First-principles data

Formula; Space group; System; Theory; Remark; Result; experimental value
titanium iridium germanide (TiIrGe); No. 62; -; DFT-PBEsol; -; density of states within about 0.4 eV of the Fermi level 0.675 states/eV per atom; -
Cs2CdAsH; P21/m; -; PET-OMat-S (machine-learned potential); -; energy of formation -0.32 eV per atom; -
mercury zinc telluride (Hg3Zn2Te5); No. 5; (100) face, 15.0 Å film; DFT-PBEsol; -; electron affinity 4.36 eV; -
intermetallic SrCaNi3(11-20) slab; No. 156; 8.0 Å film; DFT (LDA); doubtful: it includes the strain energy of another functional's geometry; surface energy 1.14 J/m²; -
ferroelectric lithium tantalate; -; Te substituting for Ta (Te_Ta), 12.5% Te; DFT-HSE06; doubtful: the run may have ended in a false, metastable or unconverged electronic or spin state; "theoretical widest gap near the Fermi level 2.848 eV; theoretical gap between filled and empty levels 0.000 eV; net spin moment of the cell 0.000 μB; largest spin moment on one atom 0.000 μB"; undoped LiTaO3 (R3c): band gap = 4.7 eV
Na2SrPbCl6; R3; neutral H interstitial, 40-atom cell; DFT-r2SCAN; -; "net spin moment of the cell 1 μB; largest spin moment on one atom 0.347 μB"; -
rhombohedral Bi2Se3; R-3m; -; DFT (LDA); -; "theoretical widest gap near the Fermi level 0.296 eV; theoretical gap between filled and empty levels 0.296 eV"; band gap = 0.3 eV (rhombohedral, single crystal)
barium nitride hydride (Ba2NH); No. 164; -; DFT-PBEsol; -; volume 22.1 Å³ per atom; Ba2NH (R-3m): volume = 23.97 Å³/atom (293 K, diffraction)
GaAl3PAs3; Amm2; Ge substituting for As (next to 4 Al), 1 in 18; TASK; -; "theoretical widest gap near the Fermi level 1.847 eV; theoretical gap between filled and empty levels 0.000 eV"; -
hafnium zirconium sulfide (HfZr3S8); No. 166; two-dimensional structure, 3 layers; r2SCAN+D3(BJ); -; electron affinity 5.42 eV; -
SrB2MnO6; No. 148; neutral interstitial Mn (Mn_i), 40-atom cell; r2SCAN+rVV10; -; "theoretical widest gap near the Fermi level 1.080 eV; theoretical gap between filled and empty levels 0.387 eV"; -
Zr2Ta2Se7S; No. 6; close pair; r2SCAN+D3(BJ); doubtful: the cell, or its vacuum, may be too small for this result; interaction energy of the pair (negative for attraction) 0.011 eV; -